Calculated properties

At the r2SCAN+U level, MgCoMnO4 (P2/m) shows an average spin moment per Co atom including induced moments of 3 μ_B and an average spin moment per Mn atom including induced moments of 3 μ_B.

According to hybrid DFT (HSE06), Fr2UBr6 (Fm-3m) has a largest sphere-integrated U moment magnitude of 1.94 μ_B.

According to DFT (r2SCAN), Fe2CuAl (F-43m) has an average Bader volume per Fe atom of 13.5 Å3, an average Bader volume per Cu atom of 14.7 Å3 and an average Bader volume per Al atom of 7.1 Å3.

According to DFT (r2SCAN), Zr2PdCu3Al2 (P3m1) has a K0 of 142 GPa.

At the DFT (r2SCAN) level, YRh5As2 (Immm) shows an ε2 at 0.5 eV excluding the intraband (Drude) term of 45, an ε2 at 0.75 eV excluding the intraband (Drude) term of 38, an ε2 at 1 eV excluding the intraband (Drude) term of 39, an ε2 at 1.25 eV excluding the intraband (Drude) term of 39, an ε2 at 1.5 eV excluding the intraband (Drude) term of 33 and an ε2 at 2 eV excluding the intraband (Drude) term of 23.

At the DFT (r2SCAN) level, Y5ZrIr6 (Immm) shows a reflectance at 450 nm of 34 %, a reflectance at 550 nm of 46 %, a reflectance at 633 nm of 59 % and a reflectance at 650 nm of 61 %.

According to r2SCAN+rVV10, NaLa6OsI12 (R-3) has a rigidity modulus of 10.1 GPa, a Young modulus of 25.4 GPa, a Poisson's coefficient ν of 0.26, a crystal density of 5.16 g/cm3, a bulk modulus of elasticity of 17.2 GPa and a universal elastic anisotropy index of 0.94.

At the DFT (r2SCAN) level, Ag2Cu2TeO6 (C2/m) shows a hydrostatic pressure coefficient of the energy gap of -38.3 meV/GPa, a calculated hydrostatic deformation potential of the gap (dE_g/dlnV) of 1.53 eV, a normalized volume derivative of the magnetic moment, (V/M)(dM/dV) of -0.07 and a bulk modulus of elasticity of 40.0 GPa.

At the DFT (r2SCAN) level, Sc2RuGe (P4/mmm) shows a DOS at the Fermi level of 0.42 per eV per atom.

At the r2SCAN+rVV10 level, C14H14CdCl2N2O4 (P-1) shows a cell volume per atom of 10.3 Å^3/atom.

At the DFT (r2SCAN) level, BaPdAl4 (Cmcm) shows a number of electrons in occupied 5p states per Ba atom of 5.9, a barium 5p band centre (filled states only, Fermi level at zero) of -12.99 eV, a number of electrons in occupied 4d states per Pd atom of 9.3, a palladium 4d band centre (filled states only, Fermi level at zero) of -4.13 eV, a number of electrons in occupied 3p states per Al atom of 2.2 and an aluminum 3p band centre (filled states only, Fermi level at zero) of -2.68 eV.

According to DFT (r2SCAN), Y2Ag6Al (P-3m1) has a cell volume per atom of 20.2 Å^3/atom.

At the DFT (r2SCAN) level, Cs3Sc(AsO4)2 (P-3m1) shows an electron effective mass of 0.70 m0.

At the r2SCAN+rVV10 level, FrAuUTe3 (Cmcm) shows a number of electrons in occupied 5d states per Au atom of 9.7, an occupied Au 5d band center relative to the valence band maximum of -3.95 eV, a number of electrons in occupied 6d states per U atom of 2.5, a number of electrons in occupied 5f states per U atom of 3.0, an occupied U 5f band center relative to the valence band maximum of -0.45 eV and a number of electrons in occupied 5s states per Te atom of 1.7.

At the DFT (r2SCAN) level, La2RhPd (P21/m) shows a ratio of absorption cross-section to particle volume for a small sphere suspended in water at wavelengths of 400 to 700 nm of 14 μm²/μm³ and a ratio of absorption cross-section to particle volume for a small sphere suspended in water at wavelengths of 700 to 1350 nm of 5.6 μm²/μm³.

According to DFT (r2SCAN), EuHfO3 (Imma) has a cell volume per atom of 13.6 Å^3/atom.

At the DFT (r2SCAN) level, Pd4Pt2Bi (C2/m) shows an ε1 at 633 nm of -11 and an ε″(633 nm) of 22.

According to r2SCAN+rVV10, C8H15NO2 (P-1) has a number of electrons in occupied 2p states per N atom of 4.0 and an occupied N 2p band center relative to the valence band maximum of -6.74 eV.

According to DFT (r2SCAN), Sc3Ru2Zn (P4/mmm) has an EFG Vzz (Ru) of 2.68 ×10²¹ V/m², an EFG asymmetry (Ru) of 0.00, an absolute value of the nuclear quadrupole coupling constant of ruthenium of 29.8 MHz, a highest pure quadrupole resonance frequency of ruthenium of 8.94 MHz, an EFG Vzz (Zn) of -1.87 ×10²¹ V/m² and an EFG asymmetry (Zn) of 0.00.

At the DFT (r2SCAN) level, CaCoRhGe2 (I-4m2) shows a Drude plasma energy ħΩ_p of 3.65 eV, a Fermi-surface rms average of vF of 5.31 ×10⁵ m/s, a figure of merit ρ0λ of 20.3 ×10⁻¹⁶ Ω m², a lowest Drude plasma frequency of 3.24 eV, an ωp,max of 4.37 eV and a ρλ product along the best axis of 15.7 ×10⁻¹⁶ Ω m².

According to r2SCAN+rVV10, Sr2CuSi (R3m) has a number of electrons in occupied 3d states per Cu atom of 9.8, a copper 3d band centre (filled states only, Fermi level at zero) of -3.25 eV, a number of electrons in occupied 3p states per Si atom of 4.0 and a silicon 3p band centre (filled states only, Fermi level at zero) of -2.02 eV.

At the DFT (r2SCAN) level, Y2Co3NiGe4 (P-4m2) shows a calculated electronic band gap of 0.00 eV.

According to r2SCAN+U, MnSnTeO6 (P321) has a net spin moment of 0.19 μB/atom. Experimentally, MnSnTeO6 (P321) has a saturation moment per atom of 0.5444 μB (chiral trigonal, MnSb2O6 type, powder, 2.5 K, pulsed-field magnetisation).

According to r2SCAN+rVV10 shifted to the HSE06 gap, Li3Mg5GeBi3 (R3m) has a long-wavelength refractive index of 3.33, an ε_inf of 11.1, a n(589 nm) of 4.17, a birefringence Δn at long wavelengths of 0.028, a Δn at 589 nm of 0.086 and a direct absorption onset at α = 1 μm⁻¹ of 1.22 eV.

At the DFT (r2SCAN) level, Ra2AcOsO6 (Fm-3m) shows an average spin moment per Os atom including induced moments of 2.89 μ_B.

At the r2SCAN+U level, Sr2FeSnO6 (P4/mmm) shows a μ_Fe of 3.47 μ_B.

According to r2SCAN+rVV10, C16H18Cl2N2O10Pd (P-1) has a cell volume per atom of 10.2 Å^3/atom.

According to r2SCAN+rVV10 shifted to the HSE06 gap, RbNa2Np3S8 (Cm) has an index of refraction at 589 nm along a principal axis tilted 6° from a of 1.99, a n(589 nm) nearly ⊥ ab of 2.23 and a b-axis refractive index at 589 nm of 2.45.

According to r2SCAN+U, Fe3(BO3)F3 (P63/m) has an average Bader volume per Fe atom of 9.7 Å3, an average Bader volume per B atom of 1.6 Å3, an average Bader volume per O atom of 13.3 Å3 and an average Bader volume per F atom of 13.6 Å3.

At the DFT (r2SCAN) level, SrZn3 (Pmmn) shows a worst-axis resistivity scaling figure of merit ρ0 × λ of 42.0 ×10⁻¹⁶ Ω m².

At the r2SCAN+rVV10 level, C26H32N4NiO4P2S4 (P-1) shows an effective hole mass parallel to a of 31 m0.

At the DFT (r2SCAN) level, RuRh6Pd (P4/mmm) shows a wavelength of the reflectance dip of 410 nm and a reflectance at the dip of 75 %.